Simulation summary

With an estimate of Ce³⁺'s light (PBEsol ΔSCF and a learned potential's force constants, scaled to measurement), we obtain for RbLuO2 in R-3m an estimated Ce³⁺ 5d–4f photoluminescence (PL) energy of 1.94 eV. Calculations on CuCd26Se26Br in F-43m with r²SCAN yield a net magnetic moment μ of 0.00 Bohr magnetons per atom. Calculations on trigonal Cd₇PdCl₁₂F₆ in P312, trigonal with HSE06+D3 yield a calculated band gap including spin-orbit coupling of 2.95 eV, a D_calc of 4.42 g/cm3 and an energy above the convex hull of competing phases of 9 meV atom⁻¹. With evGW0, we obtain for chalcopyrite LiInS₂ a calculated E_gap of 4.08 eV. In the lab, LiInS2 (orthorhombic, Pna21) shows a band gap of 3.57 eV. Calculations on Tm2Ru3Ge5 in Ibam with r²SCAN yield a ΔEf of -0.66 eV/atom. With r²SCAN, we obtain for a (212)-oriented tetragonal FeNiPt₂ surface in P4/mmm, tetragonal a surface energy of 2.12 J/m². With r²SCAN, we obtain for trigonal CaTc₂O₈ in P3̄m1, trigonal a mean atomic volume of 18.2 Å3/atom. With r²SCAN, we obtain for rhombohedral Sc₆Ti₂₀WC₂₆ in R3̄m, rhombohedral a mean atomic volume of 10.8 Å3/atom. With HSE06, we obtain for BaCaHfO4 in Cmcm a net magnetic moment μ of 0.00 Bohr magnetons per atom. With r2SCAN+rVV10, we obtain for Ac2CoSi in P63/mmc a D_calc of 7.66 g/cm3, an energy above the convex hull of competing phases of 71 meV atom⁻¹, a cohesive energy per atom of 4.71 eV/atom and a density of states at the Fermi energy of 0.63 per eV per atom. Calculations on cubic HfCoCuSn in F4̄3m, cubic with r²SCAN yield a net magnetic moment μ of 0.00 Bohr magnetons per atom. Calculations on tetragonal PaPdIn₅ in P4/mmm, tetragonal with r²SCAN yield an incompressibility of 81 GPa.